{"compound": "TiCuZn2", "space_group": "P4/mmm", "method": "r2SCAN+rVV10", "atomic volume [Å³/atom]": 14.1}
{"compound": "BeReB2", "space_group": "P-6m2, hexagonal", "method": "r2SCAN", "atomic volume [Å³/atom]": 9.0}
{"compound": "OsTc2C", "space_group": "P-3m1, trigonal", "method": "r2SCAN", "atomic volume [Å³/atom]": 11.9}
{"compound": "SnAuLi", "space_group": "P63/mmc, hexagonal", "measured": "volume 19.01 Å³/atom (diffraction)", "method": "r2SCAN", "atomic volume [Å³/atom]": 19.3}
{"compound": "Rb2Ag3BH4", "space_group": "P3", "method": "r2SCAN+rVV10", "atomic volume [Å³/atom]": 20.3}
{"compound": "Cu4NaP2", "space_group": "P42/mnm, tetragonal", "method": "r2SCAN", "atomic volume [Å³/atom]": 13.8}
{"compound": "LiBaH3", "space_group": "Pm-3m", "method": "r2SCAN", "atomic volume [Å³/atom]": 12.8}
{"compound": "AlO2H", "space_group": "R3m, rhombohedral", "measured": "AlO2H (Pnma): volume 7.38 Å³/atom (diffraction)", "method": "r2SCAN", "atomic volume [Å³/atom]": 7.9}